Simulation summary

compound	space group	system	method	remark	result	experimental value
trigonal WNbS$_3$Te	P3m1, No. 156	neutral vacant W site, 24-atom host supercell, chemical potentials taken from the elemental phases	r2SCAN+rVV10	-	ΔE$_f$ 5.81 eV	-
Bi2Sb2S3Te3	Cm	-	PBE+D3(BJ)	-	formation energy -0.26 eV/atom	-
rhombohedral WS$_2$	-	isolated sheet, 4L	DFT (r2SCAN)	doubtful	VBM depth below vacuum 5.09 eV	WS2 (R3m): ionisation energy 5.74 eV (film, 1 layer)
orthorhombic Rb$_2$K$_2$SeS$_4$	Cmm2, No. 35	-	HSE06@PBE	-	theoretical E$_g$ 1.81 eV	-
monoclinic Fe$_3$Ni$_2$	C2/m, No. 12	(100) slab, 11.3 Å thick layer	DFT (PBEsol)	doubtful: the cells may differ in a second way, such as a distortion that only some of them made, so their differences needn't come from the stated change	average nearest-neighbor distance 2.359 Å; geometric slab thickness excluding atomic radii 9.778 Å; closest atom–atom distance 2.315 Å	-
cubic MnAl$_{12}$	Im$\bar{3}$, No. 204	(001) slab, 11.1 Å thick layer	DFT (r2SCAN)	-	E$_{surf}$ 1.28 J/m²	-
trigonal Sn$_2$Ge$_7$Si$_3$	P3m1, No. 156	In-on-Sn substitution (next to 4 Ge), doped with 16.7% indium	DFT (PBE)	-	lattice parameter a 4.093 Å; lattice parameter c 20.49 Å; average nearest-neighbor distance at the 4-coordinate dopant site 2.612 Å; volumetric strain based on volume per atom -0.184 %	-
orthorhombic In$_3$GaP$_4$	Amm2, No. 38	neutral vacant P site (next to 1 Ga and 3 In), 32-atom host supercell, chemical potentials taken from the elemental phases	PET-OMAD-S (machine-learned potential)	-	ΔE$_f$ 2.07 eV	-
TaW	-	(100) film, about 8 Å thick, with Mo for the outermost Ta	DFT (PBEsol)	-	density of electronic states g(E) within roughly 0.2 eV on either side of the Fermi level 1.210 states/eV per atom	-
orthorhombic MoReS$_4$	Pmma, No. 51	-	PBE+D3(BJ)	-	V/N 17.0 Å³/atom	-
BaH2	Pnma	(010) surface, 6.2 Å film	PBE0	-	electron affinity 0.55 eV	-
trigonal Al$_2$Cu	P$\bar{3}$m1, No. 164	neutral Cu antisite on the Al site, 27-atom cell, Cu-rich growth conditions	PET-OMAD-S (machine-learned potential)	-	ΔE$_f$ -0.29 eV	-
wurtzite SnC	P63mc	Ga substituting for Sn, under -0.75% of biaxial strain in the (0001) plane, 1 in 18	DFT (PBE)	-	theoretical widest gap in the density of states around E$_F$ 0.862 eV; theoretical E$_{gap}$ (HOMO-LUMO) 0.000 eV	-
orthorhombic Ta$_3$CN$_2$	Amm2, No. 38	(010) slab, 9.2 Å thick layer	DFT (PBEsol)	-	E$_{surf}$ 3.51 J/m²	-
rhombohedral Al$_4$Hf$_3$C$_6$	R$\bar{3}$m, No. 166	neutral vacant Hf site (site 1 of 2), 52-atom simulation cell	DFT (PBEsol)	-	density of electronic states g(E) within roughly 0.4 eV on either side of the Fermi level 0.241 states/eV per atom	-
monoclinic TaSnSe$_4$	P2/m, No. 10	neutral vacant Se site (next to 1 Sn and 2 Ta), 24-atom host supercell, chemical potentials taken from the elemental phases	DFT (LDA)	doubtful: it includes the strain energy of another functional's geometry	ΔE$_f$ 1.75 eV	-
Au3Cd	Pm-3m	-	rev-vdW-DF2	doubtful	density of electronic states g(E) within roughly 0.4 eV on either side of the Fermi level 0.332 states/eV per atom	-
orthorhombic HfSnO$_4$	Cmmm, No. 65	neutral Sn antisite on the Hf site, 24-atom simulation cell	revPBE	-	theoretical widest gap in the density of states around E$_F$ 2.363 eV; theoretical E$_{gap}$ (HOMO-LUMO) 2.363 eV	-
CsRbKCrF6	F-43m	neutral Rb vacancy, 40-atom cell	DFT (r2SCAN)	-	total spin moment m$_s$ of the cell 11 Bohr magnetons; largest local magnetic moment (spin contribution) 2.632 Bohr magnetons	-
orthorhombic Ti$_3$WC$_2$	Ima2, No. 46	neutral vacant Ti site (site 2 of 2), 24-atom host supercell, chemical potentials taken from the elemental phases	r2SCAN+SOC	doubtful: it includes the strain energy of another functional's geometry	ΔE$_f$ 4.03 eV	-
In3P2As	P3m1	(11-20) surface, 4.2 Å film	DFT (PBEsol)	-	VBM depth below vacuum 5.30 eV	-
monoclinic Hf$_2$S$_2$SeTe	Pm, No. 6	-	SCAN	-	density of electronic states g(E) within roughly 0.4 eV on either side of the Fermi level 0.110 states/eV per atom	-
cubic Co	Fm$\bar{3}$m, No. 225	(111) slab, 10.0 Å thick layer	DFT (PBE)	doubtful	E$_{surf}$ 2.48 J/m²	Co (Fm-3m): mean surface energy 1.95 J/m² (solid at melting point)
orthorhombic Ag$_2$Se	-	(100) slab, 4.5 Å thick layer	DFT (PBEsol)	-	E$_{surf}$ 0.34 J/m²	-